First-principles data

Compound	Symmetry	Case	Theory	Remark	Result	lab value
cubic niobium(III) nitride	-	in the ZrN lattice	DFT-PBEsol	-	Poisson's ratio (Voigt–Reuss–Hill average) 0.291; longitudinal sound velocity v<sub>l</sub> (polycrystalline) 6.460 km/s; polycrystalline shear wave velocity 3.506 km/s; Debye temperature Θ<sub>D</sub> from the average sound velocity 511.5 K	unstrained NbN (Fm-3m): Poisson's ratio = 0.26 (sound velocity), Debye temperature = 363 K (calorimetric, heat capacity); unstrained NbN (hexagonal epsilon-NbN, P63/mmc): longitudinal speed of sound = 8.77 km/s (ceramic, 300 K, ultrasonic interferometry), transverse speed of sound = 4.91 km/s (ceramic, 300 K, ultrasonic interferometry)
tetragonal bismuth(III) oxychloride	P4/nmm	2 GPa	PET-OMat-S+D3(BJ) (machine-learned potential)	without LO-TO splitting	highest optical phonon frequency at Γ 489 cm-1	-
Zn<sub>2</sub>CdS<sub>2</sub>Se	P3m1	(0001) in-plane biaxial strain of -1.2%	PBE+D3(BJ)	-	computed direct band gap 0.883 eV	-
GeBiSbTe4	R-3m	+2% uniaxial strain along [1-100], other dimensions held	r²SCAN+rVV10	-	direction-averaged hole mass m<sub>h</sub> (harmonic mean) 0.097 mₑ	-